WTaSe2Te2 (space group P3m1); PBE+D3(BJ); electronic DOS in a window of about ±0.2 eV centered on the Fermi energy: 0.544 states/eV per atom
WC-type TaAs, (0001)-plane biaxial strain: +3%, cell clamped out of plane; PBE; electronic DOS in a window of about ±0.2 eV centered on the Fermi energy: 0.173 states/eV per atom; Fermi velocity averaged over the Fermi surface: 3.571 10⁵ m/s; energy relative to the unstrained structure: 31.40 meV per atom; average in-plane stress (tensile positive): 8.979 GPa
trigonal Na2CoNiO4 (space group P-3m1), +0.8% (0001) biaxial strain; PBEsol; electronic DOS in a window of about ±0.2 eV centered on the Fermi energy: 0.365 states/eV per atom; spin polarization around the Fermi energy: 77.77 %; maximum atom-resolved spin moment: 0.735 μ_B; energy relative to the unstrained structure: 1.077 meV per atom; average in-plane stress (tensile positive): 2.601 GPa
trigonal MoReSe3Te (space group P3m1), P = 6 GPa; r²SCAN; electronic DOS in a window of about ±0.2 eV centered on the Fermi energy: 0.407 states/eV per atom; spin polarization around the Fermi energy: 60.47 %; maximum atom-resolved spin moment: 0.886 μ_B
trigonal TiTaNbC3 (space group P3m1), at the lattice parameters of VTaNbC3; PBEsol; electronic DOS in a window of about ±0.2 eV centered on the Fermi energy: 0.311 states/eV per atom
trigonal TiMoC (space group P3m1); PBE; electronic DOS in a window of about ±0.2 eV centered on the Fermi energy: 0.632 states/eV per atom; Fermi velocity averaged over the Fermi surface: 1.996 10⁵ m/s; free-carrier plasma energy averaged over all directions: 2.133 eV; Drude plasma frequency for light polarized in the basal plane: 2.106 eV; Drude plasma energy ħω_p along the c axis: 2.187 eV; (ρλ)_avg over directions: 20.74 10⁻¹⁶ Ω m²
orthorhombic B4N3Sb (space group Pmm2); r²SCAN+D3(BJ); electronic DOS in a window of about ±0.2 eV centered on the Fermi energy: 0.271 states/eV per atom
hexagonal CoCu (space group P6_3/mmc); PBE; electronic DOS in a window of about ±0.2 eV centered on the Fermi energy: 0.922 states/eV per atom; Fermi velocity averaged over the Fermi surface: 3.443 10⁵ m/s; spin polarization around the Fermi energy: -63.17 %; maximum atom-resolved spin moment: 1.568 μ_B
tetragonal Ba2TiRuO6 (space group P4/mmm), +0.5% (100) biaxial strain; rSCAN; electronic DOS in a window of about ±0.2 eV centered on the Fermi energy: 0.416 states/eV per atom
K2PdF4 (space group I4/mmm), on the lattice of K2NiF4; PBE; electronic DOS in a window of about ±0.2 eV centered on the Fermi energy: 0.272 states/eV per atom
L12 PtFe3; PBE; electronic DOS in a window of about ±0.2 eV centered on the Fermi energy: 1.120 states/eV per atom; Fermi velocity averaged over the Fermi surface: 3.084 10⁵ m/s; spin polarization around the Fermi energy: -62.64 %; maximum atom-resolved spin moment: 2.727 μ_B [experiment: ordered moment 2.7 μB (for Fe)]
monoclinic IrPtS2Te2 (space group Cm), +1.5% (001) biaxial strain; PBE+D3(BJ); electronic DOS in a window of about ±0.2 eV centered on the Fermi energy: 0.295 states/eV per atom; energy relative to the unstrained structure: 3.297 meV per atom; average in-plane stress (tensile positive): 1.734 GPa
tetragonal Fe3Ni2 (space group P4/mmm), (100)-plane biaxial strain: +1.5%, cell clamped out of plane; PBE; electronic DOS in a window of about ±0.2 eV centered on the Fermi energy: 0.705 states/eV per atom; spin polarization around the Fermi energy: -46.83 %; maximum atom-resolved spin moment: 2.683 μ_B; average in-plane stress (tensile positive): 6.103 GPa [experiment: unstrained Fe0.6Ni0.4 (alloy, Fm-3m): ordered moment 2.44 μB (polycrystal, for Fe, 298 K, disordered, neutron scattering)]
orthorhombic ScTaGe4 (space group F222), [100] axis strained uniaxially by +1.6%; PBEsol; electronic DOS in a window of about ±0.2 eV centered on the Fermi energy: 0.354 states/eV per atom
RuNbP2 (space group P3m1), at 6 GPa; PBEsol; electronic DOS in a window of about ±0.2 eV centered on the Fermi energy: 0.926 states/eV per atom; Fermi velocity averaged over the Fermi surface: 3.124 10⁵ m/s
trigonal GaGe2InTe5 (space group P3m1); r²SCAN; electronic DOS in a window of about ±0.2 eV centered on the Fermi energy: 0.290 states/eV per atom
monoclinic Sr2ZrRuO6 (space group C2/m), [100] axis strained uniaxially by +3%; RPBE; electronic DOS in a window of about ±0.2 eV centered on the Fermi energy: 0.283 states/eV per atom; spin polarization around the Fermi energy: -99.52 %; maximum atom-resolved spin moment: 1.414 μ_B
ScSbSTe2 (space group R3m); LDA (remark: doubtful); electronic DOS in a window of about ±0.2 eV centered on the Fermi energy: 0.021 states/eV per atom
L12 TiPt3, -2.4% (001) biaxial strain; r²SCAN; electronic DOS in a window of about ±0.2 eV centered on the Fermi energy: 0.359 states/eV per atom; Fermi velocity averaged over the Fermi surface: 3.116 10⁵ m/s; energy relative to the unstrained structure: 22.32 meV per atom; average in-plane stress (tensile positive): -10.28 GPa
orthorhombic NbMoAs2 (space group Pmm2); revTPSS; electronic DOS in a window of about ±0.2 eV centered on the Fermi energy: 0.420 states/eV per atom; Fermi velocity averaged over the Fermi surface: 4.075 10⁵ m/s
orthorhombic TaNb3C4 (space group Pmmm), +3% axial strain along [001] at fixed cross-section; PBEsol; electronic DOS in a window of about ±0.2 eV centered on the Fermi energy: 0.346 states/eV per atom; energy relative to the unstrained structure: 16.32 meV per atom; σ (uniaxial, tension positive): 15.79 GPa
rhombohedral Sn2CGe (space group R3m), (0001)-plane biaxial strain: +2.25%, cell clamped out of plane; PBE; electronic DOS in a window of about ±0.2 eV centered on the Fermi energy: 0.173 states/eV per atom
monoclinic In2Al5 (space group C2/m); PBEsol; electronic DOS in a window of about ±0.2 eV centered on the Fermi energy: 0.393 states/eV per atom
FeNbS4 (space group P-6m2), no spin; LDA (VWN); electronic DOS in a window of about ±0.2 eV centered on the Fermi energy: 0.881 states/eV per atom
tetragonal Ti2PdZn (space group P4/mmm), (001)-plane biaxial strain: -3%, cell clamped out of plane; AM05; electronic DOS in a window of about ±0.2 eV centered on the Fermi energy: 0.960 states/eV per atom; Fermi velocity averaged over the Fermi surface: 2.772 10⁵ m/s
tetragonal ReMoO6 (space group P4mm); PBE; electronic DOS in a window of about ±0.2 eV centered on the Fermi energy: 0.178 states/eV per atom; VRH shear modulus G: 92.26 GPa; VRH Young's modulus: 236.0 GPa; C11: 344.0 GPa; C12: 210.4 GPa; C13: 103.1 GPa
PbSiBi2 (space group R3m); PBE; electronic DOS in a window of about ±0.2 eV centered on the Fermi energy: 0.473 states/eV per atom; Fermi velocity averaged over the Fermi surface: 6.610 10⁵ m/s
MoZrN2 (space group Pnnm); PBEsol; electronic DOS in a window of about ±0.2 eV centered on the Fermi energy: 0.461 states/eV per atom
trigonal HfMo3N4 (space group P-3m1), -4.5% (0001) biaxial strain; LDA+SOC; electronic DOS in a window of about ±0.2 eV centered on the Fermi energy: 0.347 states/eV per atom
hexagonal Ni2NBr (space group P-6m2), P = 10 GPa; LDA; electronic DOS in a window of about ±0.2 eV centered on the Fermi energy: 1.037 states/eV per atom; Fermi velocity averaged over the Fermi surface: 2.244 10⁵ m/s; maximum atom-resolved spin moment: 0.000 μ_B
rhombohedral LaNi2Si (space group R-3m), applied [0001]–[11-20] shear of +1.12%; PBEsol; electronic DOS in a window of about ±0.2 eV centered on the Fermi energy: 0.713 states/eV per atom; Fermi velocity averaged over the Fermi surface: 4.205 10⁵ m/s; energy relative to the unstrained structure: 0.080 meV per atom; τ_shear: 0.144 GPa
trigonal TaSi3C2Ge2 (space group P3m1); LDA; electronic DOS in a window of about ±0.2 eV centered on the Fermi energy: 0.245 states/eV per atom